Task: estimate the a fit to the RPA's screening (on r²SCAN's bands) result for SrSnS$_{2}$ (strontium tin sulfide) (space group P2$_{1}$/c, monoclinic).
Answer: inverse screening length 1.22 Å⁻¹

Task: estimate the r²SCAN result for Hg2GaWO6 (space group Imm2) (no spin).
Answer: formation energy -1.48 eV atom⁻¹

Task: estimate the r²SCAN result for Li$_{2}$Cu(CN)$_{3}$ (space group Cm, monoclinic).
Answer: volume per atom 13.0 Å3/atom

Task: estimate the r²SCAN+rVV10 result for KCuSe (space group Cmcm).
Answer: formation energy -0.74 eV atom⁻¹

Q: What does r²SCAN give for vacancy-ordered double perovskite Cs$_{2}$PtBr$_{6}$ (space group Fm$\bar{3}$m, cubic)?
A: The volume per atom is 35.0 Å3/atom.

Q: What does r²SCAN give for anti-Ruddlesden-Popper Ca4Sb2O (space group I4/mmm)?
A: The density is 3.90 g/cm³, the ΔE vs. competing phases is -71 meV/atom and the cohesion energy is 4.18 eV atom⁻¹.

Q: What does HSE06 give for InAl4As5 (space group I-4)?
A: The calculated bandgap energy is 2.14 eV.

Task: estimate the r²SCAN result for Na$_{2}$MnF$_{4}$ (sodium manganese fluoride) (space group P1, triclinic) (remark: the magnetic order is undecided).
Answer: largest atomic magnetic moment 4.24 Bohr magnetons, magnetisation μ$_{0M}$ 0.21 T and energy of the lowest non-ferromagnetic order relative to the ferromagnetic state -22 meV per magnetic atom

Q: What does PBE give for Sc3Co (space group Cmcm)?
A: The magnetic moment per atom is 0.00 μB per atom.

Q: What does r²SCAN+U+rVV10 give for CoWCl$_{5}$ (cobalt tungsten chloride) (space group Cmme, orthorhombic)?
A: The density is 3.83 g/cm³ and the ΔE vs. competing phases is 77 meV/atom.

When Ag2F (P-3m1) is measured, the volume is 14.56 Å³/atom (diffraction).
Q: What does r²SCAN give for Ag$_{2}$F (silver fluoride) (space group I4/mmm, tetragonal)?
A: The volume per atom is 14.5 Å3/atom.

Task: estimate the r²SCAN result for intermetallic SrPd$_{2}$Hg (space group P6$_{3}$/mmc, hexagonal) (spin-restricted).
Answer: shear modulus μ 24 GPa and elastic modulus 61 GPa

Task: estimate the r²SCAN result for ScOsGe (scandium osmium germanide) (space group P$\bar{6}$2m, hexagonal).
Answer: density 10.62 g/cm³, cohesion energy 6.04 eV atom⁻¹ and DOS at the Fermi level 0.23 per eV per atom

Task: estimate the r²SCAN result for NaLa$_{2}$Cu$_{3}$P$_{3}$ (sodium lanthanum copper phosphide) (space group P6$_{3}$/mcm, hexagonal).
Answer: formation energy -0.91 eV atom⁻¹

Task: estimate the r²SCAN result for LaNi4Zn (space group Cmmm).
Answer: formation energy -0.30 eV atom⁻¹

Q: What does r²SCAN+U give for NaCuNiF$_{6}$ (sodium copper nickel fluoride) (space group P2$_{1}$, monoclinic)?
A: The formation energy is -2.21 eV atom⁻¹.

Task: estimate the r²SCAN result for MnIr5Zn3Sn (space group R3m).
Answer: largest atomic magnetic moment 3.63 Bohr magnetons, magnetisation μ$_{0M}$ 0.32 T, unsigned degree of spin polarisation at E$_{F}$ 36 % and energy of the lowest non-ferromagnetic order relative to the ferromagnetic state 8 meV per magnetic atom

Q: What does HSE06 give for V$_{4}$O$_{7}$(OH) (space group Pm, monoclinic)?
A: The calculated bandgap energy is 0.85 eV.

Q: What does r²SCAN+rVV10 give for PrMg5Sb4 (space group P-3m1) (remark: 4f moments left out)?
A: The magnetic moment per atom is 0.00 μB per atom.

Q: What does an optimally tuned hybrid with spin-orbit coupling give for K2GeBr6 (space group Fm-3m)?
A: The calculated bandgap energy is 2.87 eV.

Q: What does the Bethe-Salpeter equation (on r²SCAN's bands, from HSE06's gap) give for CsRbZrI6 (space group F-43m) (gap: HSE06)?
A: The optical gap (first bright exciton, based on the HSE06 fundamental gap) is 2.09 eV.

Task: estimate the constrained RPA (on PBEsol's bands without spin) result for VMoO$_{5}$ (vanadium molybdenum oxide) (space group P4/nmm, tetragonal).
Answer: partially screened Coulomb interaction U of the frontier d bands (cRPA) 2.2 eV, frontier d-band interaction-to-bandwidth ratio U/W (cRPA) 1.53 and interionic electron-transfer cost normalised to the hopping-induced spread of the orbitals 1.55

Q: What does r²SCAN give for RbTlTe2 (space group I-4m2)?
A: The calculated bandgap energy is 0.17 eV.

Q: What does r²SCAN+rVV10 give for B2H5Cl (space group P21/m)?
A: The volume per atom is 11.5 Å3/atom.